Ti2Mo2Al [R-3m]
functional: DFT-r2SCAN
volume: 16 Å³ per atom

Mg4NaTi [Pmma]
functional: r²SCAN+rVV10
volume: 22 Å³ per atom

Co7F16Pb [I422]
functional: r²SCAN+U
volume: 11 Å³ per atom

CoGe6Sc2 [Amm2]
functional: DFT-r2SCAN
volume: 18 Å³ per atom

Al7Cu12Ga5S24 [P1]
functional: DFT-r2SCAN
volume: 18 Å³ per atom

AgO3Pt [Cmcm]
functional: r²SCANh
volume: 12 Å³ per atom

RuSi [Pnma]
functional: r²SCAN+rVV10
volume: 13 Å³ per atom

NiS8V4 [C2/m]
functional: DFT-r2SCAN
volume: 17 Å³ per atom

Ca4Th3Sn2As8 [R-3m]
functional: r²SCAN+rVV10
volume: 27 Å³ per atom

N3Ti2W2 [I4/mmm]
functional: DFT-r2SCAN
volume: 11 Å³ per atom

AsSe2 [C2]
functional: optB86b-vdW
volume: 25 Å³ per atom

Cs6Sb2TeZn [R-3m]
functional: r²SCAN+rVV10
volume: 54 Å³ per atom

LiV2Al2C [P63/mmc]
functional: r²SCAN+rVV10
volume: 13 Å³ per atom

La4InTe3 [Pm-3m]
functional: r²SCAN+rVV10
volume: 34 Å³ per atom

Heusler Au2InTm [Fm-3m]
functional: DFT-r2SCAN
volume: 20 Å³ per atom
observed: volume = 20.14 Å³/atom (diffraction)

Ge2Re4Sc [P42/mnm]
functional: DFT-r2SCAN
volume: 16 Å³ per atom

O11Ta2Te2 [C2/c]
functional: DFT-r2SCAN
volume: 12 Å³ per atom

BaHf6N18Rb2Sc9 [P-31m]
functional: DFT-r2SCAN
volume: 13 Å³ per atom

Hg3MgTe4 [P-43m]
functional: r²SCANh
volume: 35 Å³ per atom

Ge3Nb10S20Sc [C2/m]
functional: DFT-r2SCAN
volume: 19 Å³ per atom

ReRu3Si4 [R3], no spin
functional: DFT-r2SCAN
volume: 13 Å³ per atom

Al2O5Sr3Te [P4/mmm]
functional: DFT-r2SCAN
volume: 15 Å³ per atom

Sn5Se8 [R-3m]
functional: r²SCAN+rVV10
volume: 27 Å³ per atom

Bi3FeO12Sr2 [P-1]
functional: DFT-r2SCAN
volume: 14 Å³ per atom